formula  space group  case  functional  remark  result  expt.
orthorhombic HfY<sub>2</sub>N  #71  -  PBEsol  -  compression modulus 86 GPa  -
wurtzite-derived Zn<sub>2</sub>PN<sub>3</sub>  -  -  r²SCAN  -  a-axis lattice constant 9.329 Å; lattice parameter b 5.448 Å; unit cell dimension c 4.931 Å; calculated density 5.400 g/cm^3; avg. NN distance r<sub>NN</sub> 1.756 Å; mean interatomic distance between phosphorus and its 4 nearest neighbouring atoms 1.661 Å  a = 9.418, b = 5.44, c = 4.948 Å (powder X-ray diffraction, on the paper's own axes)
LiCuHfBr6  R3  -  OFR2  doubtful: the cell isn't fully relaxed  atomic volume 26.5 A^3/atom  -
monoclinic PbHgSe<sub>2</sub>  #8  pressure: 4 GPa  PBEsol  without LO-TO splitting  highest phonon wavenumber at q = 0 (without LO–TO splitting) 230 cm-1  -
rhombohedral ScNaSeTe  #160  -  revPBE0  -  calculated band gap E<sub>g</sub> 2.33 eV  -
Ba3CoO6  C2/m  on the lattice of Ba3IrO6  optB86b-vdW  -  mean density of states in a window of roughly ±0.2 eV centred on E<sub>F</sub> 0.746 states/eV per atom; spin polarization P close to the Fermi level -97.03 %; largest on-site spin moment 1.490 μ_B  -
trigonal Sb<sub>3</sub>AlN<sub>3</sub>P  #156  -  r²SCAN  -  E<sub>form</sub> 0.17 eV/atom  -
monoclinic BiY<sub>4</sub>P<sub>2</sub>Se  #10  -  r2SCAN+D3(BJ)  -  calculated band gap E<sub>g</sub> 0.00 eV  -
rhombohedral Al<sub>3</sub>YO<sub>6</sub>  #146  -  r²SCAN  -  static dielectric constant ε<sub>0</sub> 13.4  -
triclinic CoC<sub>2</sub>N<sub>2</sub>S<sub>2</sub>  #2  -  rVV10  -  compression modulus 30 GPa  -
rhombohedral CuGeAsTe  #160  in the unit cell of CuSiAsTe  PET-OMAD-S (machine-learned potential)  -  lowest zone-center optical phonon frequency (negative if imaginary) 35.95 cm-1  -
MnP-type vanadium monosulfide  -  +1% biaxial (001) strain at constant perpendicular cell length  CHGNet 0.3.0 (machine-learned potential)  -  strain energy per atom 2.768 meV/atom; mean in-plane stress σ<sub>∥</sub> (positive = tensile) 2.865 GPa  -